Calculated properties

- ordered In₀.₅Ga₀.₅N [#26]: PET-OMat-S (machine-learned potential) volume 13.8 A^3/atom
- ordered SnS₀.₅Se₀.₅ [#166]: LAK volume 27.8 A^3/atom
- PbZrO₃ (lead zirconium oxide) [#38]: DFT (r2SCAN) volume 14.7 A^3/atom; vs observed: volume = 14.36 Å³/atom (diffraction)
- ZnCdMgO₃ [#8], (001)-plane biaxial strain: +1%: DFT-LDA volume 13.0 A^3/atom
- GaCoCr₂ [#225], at a pressure of 1.5 GPa: RPBE volume 13.0 A^3/atom
- α-trisilicon tetranitride [#159], (11-20)-plane biaxial strain: -0.5%: DFT (PBEsol) volume 10.5 A^3/atom; vs observed: unstrained Si3N4 (P31c): volume = 10.49 Å³/atom (diffraction)
- cubic barium lead oxide [#221]: DFT (PBEsol) volume 16.6 A^3/atom; vs observed: BaPbO3 (C2/m): volume = 15.47 Å³/atom (diffraction)
- ilmenite-type magnesium metastannate, R-3 atomic arrangement with 25% mixed pairs: DFT (PBEsol) volume 11.3 A^3/atom
- Hg4SeTe3 [R3m]: DFT (PBEsol) volume 33.2 A^3/atom
- CsHgBr3 [Pm-3m]: PET-OMat-S (machine-learned potential) volume 36.8 A^3/atom; vs observed: volume = 38.42 Å³/atom (diffraction)
- ZrAl₂O₅ [#63]: rigid-ion Morse (force field) volume 11.2 A^3/atom
- Mg₂CaLi [#123], (001)-plane biaxial strain: +3.6%: MACE-MPA-0 (machine-learned potential) volume 26.6 A^3/atom
- Ba2TiSnO6 [P4/mmm], -1.2% biaxial strain in the (001) plane: rigid-ion Morse (force field) volume 13.3 A^3/atom
- HfZrAs4 [Pmn21]: MACE-MPA-0 (machine-learned potential) volume 19.0 A^3/atom
- WReS2Se2 [P3m1]: PBE+D3(BJ) volume 18.3 A^3/atom
- Cd4SSeTe2 [Pm], -2.4% biaxial strain in the (001) plane: Stillinger-Weber (force field) volume 29.0 A^3/atom
- CsCl-type MgRh [Pm-3m]: DFT (PBE) volume 15.2 A^3/atom; vs observed: volume = 14.88 Å³/atom (diffraction)
- Zn2SSe [P3m1], -1.6% biaxial strain in the (0001) plane: Stillinger-Weber (force field) volume 20.9 A^3/atom
- ordered Si₂.₅Sn₀.₅C₂ [#160], at a pressure of 20 GPa: MACE-MPA-0 (machine-learned potential) volume 11.4 A^3/atom
- Ga3PAs2 [Cm], +1.2% uniaxial strain along [001]: SevenNet-l3i5 (machine-learned potential) volume 22.8 A^3/atom
- ZnPbSeTe [#160]: DFT-LDA volume 31.8 A^3/atom
- InGa2BAs4 [P3m1]: PET-OMat-S (machine-learned potential) volume 22.6 A^3/atom
- Ti₂WHf₃N₆ [#12]: DFT (PBEsol) volume 10.5 A^3/atom
- ordered SnS₁.₄Se₀.₆ [#156], P3m1 atomic arrangement with 30% mixed pairs: r²SCAN+D3(BJ) volume 23.9 A^3/atom